DFT results

crystal & symmetry & expt. & method & remark & result \\
\hline
Fe3Sn & P63/mmc & ordered moment 2.2 μB (for Fe, saturation magnetisation), saturation magnetisation 1.48 T (300 K) & OFR2 & - & largest atomic moment 2.42 μB; magnetisation 1.51 T; size of the spin polarisation at Fermi level 8 %; lead of parallel spins over the best other order 46 meV per magnetic atom \\
orthorhombic CoRh2O4 & Pnma & CoRh2O4 (Fd-3m): ordered moment 3.11 μB (for Co, at 4 K, by neutron diffraction, on a powder) & r²SCAN+U & - & largest atomic moment 2.36 μB; magnetisation 0.00 T; lead of parallel spins over the best other order -2 meV per magnetic atom \\
triclinic K3Na3Ni4O8 & P1 & - & r²SCAN+U & the magnetic order is undecided & largest atomic moment 0.77 μB; magnetisation 0.09 T; lead of parallel spins over the best other order -0.1 meV per magnetic atom \\
orthorhombic SrIrO3 & Cmcm & - & r2SCAN & - & largest atomic moment 0.40 μB; magnetisation 0.00 T; lead of parallel spins over the best other order -7 meV per magnetic atom \\
cubic Sc3MoN4 & Pm-3m & - & r2SCAN & - & largest atomic moment 1.20 μB; magnetisation 0.00 T; lead of parallel spins over the best other order -236 meV per magnetic atom \\
orthorhombic V4P3S & Pmm2 & - & r2SCAN & - & largest atomic moment 1.35 μB; magnetisation 0.00 T; size of the spin polarisation at Fermi level 0.00 % \\
CaNbO3 & Pnma & - & HSE06 & - & largest atomic moment 0.42 μB; magnetisation 0.00 T \\
hexagonal Ti2Nb & P6/mmm & - & r2SCAN & - & largest atomic moment 0.79 μB; magnetisation 0.00 T; size of the spin polarisation at Fermi level 0.00 %; lead of parallel spins over the best other order -33 meV per magnetic atom \\
rhombohedral AlV(BO3)2 & R-3 & - & r²SCAN+U & the magnetic order is undecided & largest atomic moment 1.60 μB; magnetisation 0.28 T; lead of parallel spins over the best other order 0.0 meV per magnetic atom \\
rhombohedral Bi2FeCrO6 & R3 & - & HSE06 & - & largest atomic moment 3.97 μB; magnetisation 0.19 T; lead of parallel spins over the best other order -21 meV per magnetic atom \\
trigonal Ni4V2O9 & P-3c1 & - & r²SCAN+U & - & largest atomic moment 1.66 μB; magnetisation 0.00 T; lead of parallel spins over the best other order -9 meV per magnetic atom \\
CaV2O4 & P21 & CaV2O4 (antiferromagnetic low-temperature phase, P21/c): ordered moment 1.06 μB (for V, neutron powder diffraction) & r²SCAN+U & - & largest atomic moment 1.46 μB; magnetisation 0.00 T; lead of parallel spins over the best other order -53 meV per magnetic atom \\
MnAg3 & Pm-3m & - & r2SCAN & - & largest atomic moment 4.41 μB; magnetisation 0.00 T; size of the spin polarisation at Fermi level 0.00 %; lead of parallel spins over the best other order -53 meV per magnetic atom \\
LiFe2GaRh2O8 & P43212 & - & r²SCAN+U & - & largest atomic moment 3.74 μB; magnetisation 0.00 T; lead of parallel spins over the best other order -19 meV per magnetic atom \\
trigonal Sr4HgMn2O9 & P321 & - & r²SCAN+U & - & largest atomic moment 2.58 μB; magnetisation 0.00 T; lead of parallel spins over the best other order -11 meV per magnetic atom \\
cubic MnFe3Co4 & Im-3m & - & r2SCAN & - & largest atomic moment 3.30 μB; magnetisation 2.39 T; size of the spin polarisation at Fermi level 63 %; lead of parallel spins over the best other order 198 meV per magnetic atom \\